{"compound": "KIrPbH6", "space_group": "#216", "method": "r²SCAN", "calculated lowest direct bandgap [eV]": 2.47}
{"compound": "Mg2Rh5BeB2", "space_group": "P4/mbm", "method": "r²SCAN", "flat-surface solar absorptance [%]": 40, "plasmonic figure of merit −ε′/ε″ at 633 nm": 0.19, "R(633 nm) [%]": 53, "T_vis (daylight, 10 nm thick film) [%]": 33, "reflectance difference between polarizations at 633 nm [points]": 2, "intermediate principal plasma energy normalized to the largest": 0.51}
{"compound": "ThSbSe", "space_group": "#129", "method": "r²SCAN", "r2SCAN resistivity of a square wire of width 8 nm at 300 K [uOhm cm]": 32.4}
{"compound": "hafnium zirconate", "space_group": "#119", "method": "r²SCAN", "E_form [eV per atom]": -3.7}
{"compound": "CsLa2CuTeS3", "space_group": "#63", "method": "HSE", "calculated band-gap energy [eV]": 2.3}
{"compound": "Ac3CuSnO7", "space_group": "#173", "method": "r²SCAN", "density ρ [g cm⁻³]": 8.28, "cohesion energy [eV per atom]": 5.87}
{"compound": "cadmium(II) iodate", "space_group": "#29", "method": "HSE", "calculated lowest direct bandgap [eV]": 4.75}
{"compound": "La3RhIr2Sn3", "space_group": "P-62m", "method": "r²SCAN", "volume per atom [Å³/atom]": 23}
{"compound": "ilmenite sodium metaantimonate", "space_group": "#148", "lab value": "volume = 12.92 Å³/atom (diffraction)", "method": "r²SCAN", "volume per atom [Å³/atom]": 13}
{"compound": "Ti3Au2C2", "space_group": "#166", "method": "r²SCAN", "net magnetic moment μ [μ_B/atom]": 0.0}
{"compound": "CaHg2B6O12", "space_group": "#2", "method": "HSE", "volume per atom [Å³/atom]": 13}
{"compound": "Zr3Cu4Si4", "space_group": "#71", "method": "r²SCAN", "flat-surface solar absorptance [%]": 49, "plasmonic figure of merit −ε′/ε″ at 300 nm": 0.01, "R(300 nm) [%]": 45, "T_vis (daylight, 10 nm thick film) [%]": 19, "reflectance difference between polarizations at 300 nm [points]": 9}
{"compound": "Sr3Sc2O5I2", "space_group": "#63", "method": "r²SCAN+rVV10", "minimum interband spacing to the next-higher band over near-edge electron states [eV]": 0.12, "closest approach in energy of the top valence band to the next lower band around the VBM [eV]": 0.00, "absolute CBM offset between spin channels [eV]": 0.00, "splitting between the spin-up and spin-down valence band maxima [eV]": 0.00, "averaged effective mass of the heavier carrier type (electron or hole) [m_0]": 1.22, "average effective mass m* of the heavier charge carrier relative to that of the lighter one": 1.39}
{"compound": "Na2MgSiS4", "space_group": "#121", "method": "r²SCAN", "static k value": 12}
{"compound": "MgTa2C", "space_group": "#194", "method": "r²SCAN", "density ρ [g cm⁻³]": 10.57, "cohesion energy [eV per atom]": 6.66, "DOS at EF [per eV per atom]": 0.256}
{"compound": "LuPb2", "space_group": "#180", "method": "r²SCAN", "E_form [eV per atom]": -0.3}
{"compound": "Tl2Te3", "space_group": "C2/c", "lab value": "Tl2Te3 (Cc): volume = 32.91 Å³/atom (diffraction)", "method": "r²SCAN+rVV10", "volume per atom [Å³/atom]": 33}
{"compound": "Pb4Er4HgS11", "space_group": "C2/m", "system": "temperature: 300", "method": "Boltzmann equation in r²SCAN", "mean relative spectral width of the phonon modes at 300 K from Boltzmann transport theory at the r²SCAN level [%]": 17.8}
{"compound": "Li4PdPt3", "space_group": "P-6m2", "method": "r²SCAN+rVV10", "calculated band-gap energy [eV]": 0.0}
{"compound": "Ta2RuPd2", "space_group": "#71", "method": "GGA-PBE", "density ρ [g cm⁻³]": 14.02, "decomposition energy (negative if stable) [meV per atom]": 43, "cohesion energy [eV per atom]": 6.45, "DOS at EF [per eV per atom]": 0.78}
{"compound": "Cu3VSe2S2", "space_group": "#111", "system": "temperature: 300", "method": "Boltzmann equation in PET-OMat, on a structure that the potential relaxed and DFT didn't", "wave-like tunneling fraction of κL at 300 K from the Boltzmann transport equation with a machine learning potential [%]": 2, "MLIP-BTE ratio of four-phonon to total scattering for heat-conducting modes at T = 300 K [%]": 11, "Λ50 at 300 K (phonon BTE, MLIP) [nm]": 79.6}
{"compound": "Ba2Ca2Rh3H12", "space_group": "#69", "method": "GGA-PBEsol", "E_form [eV per atom]": -0.6}
{"compound": "LuMgNiIn4", "space_group": "#123", "method": "r²SCAN", "E_form [eV per atom]": -0.3}
{"compound": "CsLi2Sb", "space_group": "Fm-3m", "method": "HSE", "net magnetic moment μ [μ_B/atom]": 0.0}